DFT results

* cubic perovskite magnesium titanate: SevenNet-l3i5+D3(BJ) (machine-learned potential) (remark: without LO-TO splitting) maximum zone-center phonon frequency (no LO-TO splitting) 639 cm-1 [measured: MgTiO3 (R-3): highest zone-centre phonon 714 cm⁻¹ (powder, 293 K, Raman spectroscopy)]
* nickel germanide [No. 62], constrained to the RhGe lattice: DFT (PBEsol) DOS near EF (about ±0.4 eV) 0.420 states/eV per atom
* MgCdTe2 [P-4m2], -2.4% uniaxial strain along [001]: SevenNet-l3i5 (machine-learned potential) strain energy 1.210 meV per atom, longitudinal stress in uniaxial tension (+) or compression (−) -0.440 GPa
* ε-dititanium nitride [No. 136]: GFN1-xTB (tight binding) (remark: without LO-TO splitting) maximum zone-center phonon frequency (no LO-TO splitting) 358 cm-1
* Au [Fm-3m]: DFT (r2SCAN) elastic constant C44 26.54 GPa [measured: C44 42.4 GPa (fcc, single crystal, 300 K)]
* NaLaZr2O6 (sodium lanthanum zirconium oxide) [No. 123]: DFT (PBEsol) volume 14 Å^3/atom
* La-Au compound LaAu2 [No. 74]: TPSS volume 24 Å^3/atom
* Sn3GeSe4 [Imma]: DFT (PBEsol) formation energy from the elements -0.4 eV atom⁻¹
* Al2GaBNSb3 [No. 38]: revTPSS DOS near EF (about ±0.2 eV) 0.210 states/eV per atom
* Ta4Ru2N3 (tantalum ruthenium nitride) [No. 12], (001) in-plane biaxial strain of +1.5%: DFT (r2SCAN) DOS near EF (about ±0.2 eV) 0.533 states/eV per atom, strain energy 6.784 meV per atom, ⟨σ∥⟩ (tension positive) 5.988 GPa
* Hg2PCl [No. 160]: DFT (PBE) calculated band gap Eg 0.0 eV
* RbNaBeF4 (rubidium sodium beryllium fluoride) [No. 173], constrained to the KNaBeF4 lattice: DFT (PBEsol) (remark: doubtful) directionally averaged hole effective mass (harmonic mean) 5.882 mₑ
* GeSiCSn [No. 156]: DFT (PBE) formation energy from the elements 0.4 eV atom⁻¹
* marcasite-type cobalt diantimonide: DFT (PBEsol) distance from Co to its farthest first-shell neighbor 2.523 angstrom
* SnS [P63mc]: hybrid DFT (HSE06) calculated band gap Eg 0.0 eV [measured: SnS (orthorhombic (GeS-type, Pnma)): band gap 1.16 eV (single crystal, 20 K, x-polarised optical absorption)]
* CSi4 [No. 74]: PET-MAD-S 1.6 (machine-learned potential) volume 16 Å^3/atom
* HfSi2N4 [R3m], on the lattice of GeSi2N4: r²SCAN+rVV10 electron effective mass 0.47 mₑ
* alpha-quartz SiO2 [P3221], -0.5% biaxial strain in the (0001) plane: Vashishta (force field) strain energy 0.146 meV per atom, ⟨σ∥⟩ (tension positive) -0.377 GPa
* beta-zinc pyrovanadate, uniaxial ε_[100] = -3.6%, ε⊥ = 0: DFT (PBEsol) electron effective mass 1.39 mₑ
* Hf3NbTi2C6 [C2/m], +1% biaxial strain in the (001) plane: DFT (PBE) DOS near EF (about ±0.4 eV) 0.207 states/eV per atom, strain energy 3.807 meV per atom, ⟨σ∥⟩ (tension positive) 5.306 GPa
* PbCd2S3 [Cc], P1 order: DFT (PBEsol) crystallographic density Dx 5.426 g cm⁻³, nearest-neighbor distance averaged over all atoms 2.550 angstrom, a-axis length 7.322 angstrom, lattice parameter b 13.58 angstrom, cell length c 6.925 angstrom, angle between the a and c axes of the conventional cell 110.1 degrees
* HfSSe [No. 156]: PBE+D3(BJ) compression modulus 38 GPa
* Cd2FeClBr5 [No. 156], (0001) in-plane biaxial strain of -0.75%: rVV10 DOS near EF (about ±0.2 eV) 0.389 states/eV per atom, spin polarization around the Fermi energy -100 %, maximum site-projected spin moment 3.487 Bohr magnetons, strain energy 0.582 meV per atom, ⟨σ∥⟩ (tension positive) -0.489 GPa
* Pb2STe [No. 129], under an applied pressure of 1.5 GPa: DFT (r2SCAN) volume 30 Å^3/atom